Formula; Symmetry; System; Theory; Remark; Result; experiment
Ta2O5; Pmmn; +1.6% biaxial strain in the (100) plane; r2SCAN; -; strain normal to the (100) plane -1.205 %; -
Cs2Li4Br5Cl; I-42m; at p = 1 GPa; PBEsol; without LO-TO splitting; highest zone-center phonon frequency 400 cm⁻¹; -
BaZrS3; R-3c; -; r2SCAN; -; mean electron effective mass 0.35 electron masses; -
KNaLi2Be4Sb4; C2/m; -; PBEsol; -; volume 20 Å³ per atom; -
Tl2BiOF5; I4mm; on the lattice of Cs2BiOF5; PBE0; without LO-TO splitting; highest zone-center phonon frequency 691 cm⁻¹; -
Fe4BiAs; Imma; -; PET-OMat-S (machine-learned potential); -; volume 16 Å³ per atom; -
CeSnO4; P4/mmm; (001) biaxial strain, ε = -3%; HISS; -; volume 11 Å³ per atom; -
Sc2YN3; Cmcm; -; PET-OMat-S (machine-learned potential); -; volume 13 Å³ per atom; -
MnCoP4; P2/m; keeping the MnRuP4 lattice; HSE06; -; "density of states within about 0.2 eV of the Fermi level 0.086 states/eV per atom; spin polarisation near the Fermi level -48.60 %; largest spin moment on one atom 0.986 μB"; -
MgPb4S5; R-3m; -; MACE-MPA-0 (machine-learned potential); -; "elastic constant C44 37.17 GPa; Poisson's ratio (Hill average) 0.304; longitudinal speed of sound in a polycrystal 3.574 km/s; transverse speed of sound in a polycrystal 1.895 km/s; elastic Debye temperature 214.9 K"; -
LaAgZnAl2; I-4m2; -; BLYP; -; density of states within about 0.2 eV of the Fermi level 0.456 states/eV per atom; -
MgZrIrIn; F-43m; ε_biax = +3% in the (001) plane, all other strains zero; HSE06; -; "calculated smallest direct gap 1.685 eV; energy relative to the unstrained cell 27.12 meV/atom; mean in-plane stress, positive in tension 7.832 GPa"; -
SrSnO3 (strontium stannate); R-3; -; r2SCAN; -; volume 15 Å³ per atom; SrSnO3 (Pnma): volume 13.07 Å³/atom (diffraction)
delafossite PdCoO2; R-3m; -; LDA+U; -; volume 10 Å³ per atom; -
Ga4Te3Se; P3m1; +1.5% shear strain between [0001] and [11-20]; rVV10; without LO-TO splitting; highest zone-center phonon frequency 270 cm⁻¹; -
BaPdN; P42/mmc; -; r2SCAN; -; formation energy -0.5 eV per atom; -
Pb2Sn2SeTe3; R3m; +1% biaxial strain in the (0001) plane; PBEsol; -; lowest optical phonon at the zone centre (negative if imaginary) 23.26 cm⁻¹; -
rock salt hafnium carbide; -; ε_[110] = +1%, uniaxial; r2SCAN; -; calculated band gap 0.0 eV; -
MgSnF6 (magnesium hexafluorostannate); P312; -; r2SCAN; -; static dielectric constant 5; -
HgZn3SeTe3; P3m1; -; PBEsol+D3(BJ); -; formation energy -0.3 eV per atom; -
RhSi2; I4/mcm; -; PBEsol; -; calculated band gap 0.0 eV; -
1T-hafnium disulfide; P-3m1; -; r²SCAN+D3(BJ); -; "lowest optical phonon at the zone centre (negative if imaginary) 157.9 cm⁻¹; mean lattice thermal conductivity at 300 K 13.69 W/(m K); lattice thermal conductivity across the c axis at 300 K 19.12 W/(m K); lattice thermal conductivity along the c axis at 300 K 2.842 W/(m K); mean lattice thermal conductivity at 300 K with a single isotope of each element 13.79 W/(m K)"; -
ordered InP0.75As0.25; P3m1; ε_[0001] = +0.8%, uniaxial; HSE06; -; volume 26 Å³ per atom; -
ScPd2Ga; P6_3/mmc; -; mBEEF; -; calculated band gap 0.0 eV; -